DFT results

Q: What does PET-OMat-S (machine-learned potential) give for CuCr3N (Pm-3m)?
A: The bulk elastic modulus is 193 GPa.

Task: estimate the SevenNet-l3i5+D3(BJ) (machine-learned potential) result for NiPtTi2Ge2 (P-4m2).
Answer: bulk elastic modulus 171 GPa

Task: estimate the PET-OMAD-S (machine-learned potential) result for SnCdP2 (R3m).
Answer: bulk elastic modulus 59 GPa

Q: What does PET-OMat-S (machine-learned potential) give for TaVN2 (P-6m2)?
A: The bulk elastic modulus is 321 GPa.

Q: What does PET-OMat-S (machine-learned potential) give for MnFe2CoNi8 (Pmm2)?
A: The bulk elastic modulus is 171 GPa.

Task: estimate the DFT-PBE result for ZnNaP (P4/nmm).
Answer: bulk elastic modulus 45 GPa

Q: What does SevenNet-l3i5 (machine-learned potential) give for Cu4MgO5 (P6_3mc) (remark: doubtful: it relaxed to a cell whose proportions differ from the given one's by over 8%)?
A: The bulk elastic modulus is 115 GPa.

In the lab, Ti (hcp, P63/mmc) shows a bulk modulus of 110 GPa.
Q: What does DFT (LDA) give for fcc Ti?
A: The bulk elastic modulus is 122 GPa.

Task: estimate the SevenNet-0 (machine-learned potential) result for Na2YTe2F (Cmmm).
Answer: bulk elastic modulus 30 GPa

When Ni (Fm-3m) is measured, the bulk modulus is 177 GPa (polycrystal, 293 K, soft).
Task: estimate the DFT-PBE result for Ni.
Answer: bulk elastic modulus 195 GPa

Q: What does PET-OMat-S (machine-learned potential) give for Cu3Co7 (Amm2)?
A: The bulk elastic modulus is 175 GPa.

Q: What does PET-OMAD-S (machine-learned potential) give for Zn2LiAu (Fm-3m)?
A: The bulk elastic modulus is 90 GPa.

Task: estimate the AM05 result for Rb2InScSe4 (I-42m).
Answer: bulk elastic modulus 20 GPa

Q: What does DFT-PBEsol give for antiperovskite Sr3PbO (Pm-3m)?
A: The bulk elastic modulus is 47 GPa.

Task: estimate the MACE-MPA-0 (machine-learned potential) result for Ta3HfO8 (Cmmm).
Answer: bulk elastic modulus 299 GPa

Task: estimate the PET-OMat-S (machine-learned potential) result for MoWN2 (P6_3/mmc).
Answer: bulk elastic modulus 378 GPa

Q: What does PET-OMAD-S (machine-learned potential) give for TaZr2HfN4 (P3m1)?
A: The bulk elastic modulus is 252 GPa.

Q: What does Stillinger-Weber (force field) give for ZnCdTe2 (P3m1)?
A: The bulk elastic modulus is 48 GPa.

Task: estimate the DFT-PBEsol result for CaSr (Pmma).
Answer: bulk elastic modulus 15 GPa

Task: estimate the MACE-MPA-0 (machine-learned potential) result for Al3InO6 (Pm).
Answer: bulk elastic modulus 136 GPa

Q: What does PBE+U+D4 give for CuAuTl2O2 (C2/m) (remark: doubtful: it relaxed to a cell whose proportions differ from the given one's by over 8%)?
A: The bulk elastic modulus is 22 GPa.

Task: estimate the DFT (LDA) result for Ge2SSe (Pmn2_1).
Answer: bulk elastic modulus 48 GPa

Experimentally, unstrained BAs (zinc blende, F-43m) has a bulk modulus of 148 GPa.
Task: estimate the GFN1-xTB (tight binding) result for BAs (P63mc) (on the lattice of BP).
Answer: bulk elastic modulus 240 GPa

Q: What does PET-OMat-S (machine-learned potential) give for Si3As4 (P-43m)?
A: The bulk elastic modulus is 55 GPa.

Task: estimate the DFT-PBEsol result for Nb2CPb (P6_3/mmc).
Answer: bulk elastic modulus 162 GPa

When unstrained InSb (zincblende, F-43m) is measured, the bulk modulus is 47 GPa.
Q: What does DFT-PBE give for InSb (fixed GaSb cell)?
A: The bulk elastic modulus is 86 GPa.

Task: estimate the PBE+D3(BJ) result for NbSeTe (P63mc).
Answer: bulk elastic modulus 46 GPa

Q: What does PET-OMAD-S (machine-learned potential) give for CsCl-type HgCa (Pm-3m)?
A: The bulk elastic modulus is 39 GPa.

Task: estimate the PET-OMat-S (machine-learned potential) result for HfWTa2Si4 (Pm).
Answer: bulk elastic modulus 195 GPa

Q: What does DFT-PBEsol give for Ca6SiGeN2 (Fm-3m)?
A: The bulk elastic modulus is 61 GPa.

Task: estimate the MACE-MPA-0 (machine-learned potential) result for SnSrSc2O6 (R3).
Answer: bulk elastic modulus 133 GPa

Task: estimate the DFT-PBEsol result for HgCd3S2Se2 (Pmm2).
Answer: bulk elastic modulus 57 GPa